| Compound | Space group | Case | observed | Theory | Remark | Result |
|---|---|---|---|---|---|---|
| MgZn3W4O16 | P2 | neutral O vacancy (site 1 of 8), 24-atom cell | - | DFT-r2SCAN | - | maximum host-atom displacement 0.198 Å |
| Ca2Cu3Ge4Zn | P-4m2, No. 115 | Cu(Ge)^0 (site 2 of 3), 30-site supercell | - | DFT-PBEsol | - | electronic density of states near the Fermi level (within about 0.4 eV) 0.329 states/eV per atom |
| CaSe2Y | P4/mmm, No. 123 | - | - | DFT (LDA) | doubtful: it includes the strain energy of another functional's geometry | E_f -2.0 eV atom⁻¹ |
| Hf3Pt2Se10 | C2/m, No. 12 | 2D form, 2L | - | LDA (VWN) | - | calculated band gap 0.5 eV |
| Mn2Ni9Pt (0001) surface | P-3m1, No. 164 | 6.1 Å thick layer | - | DFT-r2SCAN | - | magnetic moment 1.3 μ_B/atom |
| C5Si2Ti2W | R3m, No. 160 | - | - | MN15-L | - | electronic density of states near the Fermi level (within about 0.4 eV) 0.256 states/eV per atom |
| ordered Mg0.875Hg0.125S0.25Te0.75 | Pm, No. 6 | - | - | DFT-HSE06 | doubtful: it includes the strain energy of another functional's geometry | energy relative to the composition-weighted average of Mg4STe3 and Hg4STe3 in their R3m forms -10.08 meV/atom |
| BaBiGePt2 (100) surface | P2_1/m, No. 11 | 9.5 Å thick layer | - | r²SCAN+SOC | doubtful: it includes the strain energy of another functional's geometry | surface formation energy 0.6 J m-2 |
| Cu3S4Zn | P-43m, No. 215 | - | - | DFT-HSE06 | doubtful | energy relative to the composition-weighted average of ZnS and CuS in their F-43m forms 42.83 meV/atom |
| TaVO5 | Pnma | Pd substituting for V, 1 in 4 | - | DD-r²SCANH | doubtful: the moment doesn't fit the electron count, so bands are partly filled on this k-mesh | calculated energy gap between occupied and unoccupied states 0.000 eV; net spin magnetisation per cell 2 μ_B; maximum local spin moment 0.770 μ_B |
| LaSeSrTe (11-20) surface | R3m, No. 160 | 4.4 Å thick layer | - | DFT-PBEsol | - | surface formation energy 0.7 J m-2 |
| BeP2Sr2 (100) surface | Cmc2_1, No. 36 | 5.9 Å thick layer | - | DFT-r2SCAN | - | calculated band gap 1.2 eV |
| Y2Co2Ga | P4/mbm | neutral Ga vacancy, 30-atom cell, from the pure elements | - | DFT-r2SCAN | - | defect formation energy 2.3 eV |
| H6LiNa2Rh | Fm-3m, No. 225 | - | - | PET-OMAD-S (machine-learned potential) | - | longitudinal sound speed in the polycrystalline material 5.434 km/s; S-wave velocity of the polycrystalline material 3.392 km/s; ΘD (elastic) 527.4 K |
| Pd4V3 | Cmmm, No. 65 | Zn(Pd) (15-fold site), 1 of 16 replaced | - | DFT-HSE06 | - | electronic density of states near the Fermi level (within about 0.4 eV) 0.662 states/eV per atom |
| GeTe | R-3m, No. 166 | - | GeTe (Fm-3m): volume 27.16 Å³/atom (diffraction) | rVV10 | - | V/N 30 Å3/atom |
| LaPd2Sc (110) surface | P4/mmm, No. 123 | 11.9 Å thick layer | - | MACE-MPA-0 (machine-learned potential) | - | surface formation energy 0.7 J m-2 |
| InLaPdPt (11-20) surface | P-6m2, No. 187 | 6.9 Å thick layer | - | DFT-HSE06 | - | electronic density of states near the Fermi level (within about 0.2 eV) 0.428 states/eV per atom |
| BaLaSi2Zn2 | P-3m1, No. 164 | - | - | TM | - | calculated band gap 0.0 eV |
| BiCa2MnO6 | C2/m, No. 12 | - | - | DFT-r2SCAN | - | V/N 12 Å3/atom |
| eta-Cu3OTi3 | - | Al(Cu) (12-fold site), 1 of 12 replaced | - | HSE03 | doubtful: the average over energy may be far from the value at the Fermi level itself, and can even change the other way | electronic density of states near the Fermi level (within about 0.4 eV) 0.664 states/eV per atom |
| At3Sb | R-3, No. 148 | - | - | rVV10 | - | lowest optical phonon frequency at Γ (imaginary shown as negative) 28.02 1/cm |
| ordered Ga0.25Al0.75As | P3m1, No. 156 | Sn(Ga) (site 2 of 2), x_Sn = 25% | - | r²SCAN+D3(BJ) | doubtful: the moment doesn't fit the electron count, so bands are partly filled on this k-mesh | net spin magnetisation per cell 0.714 μ_B; maximum local spin moment 0.154 μ_B |
| Co2Ge4NbNi2W3 | Pm, No. 6 | - | - | DFT-HSE06 | - | calculated band gap 0.0 eV |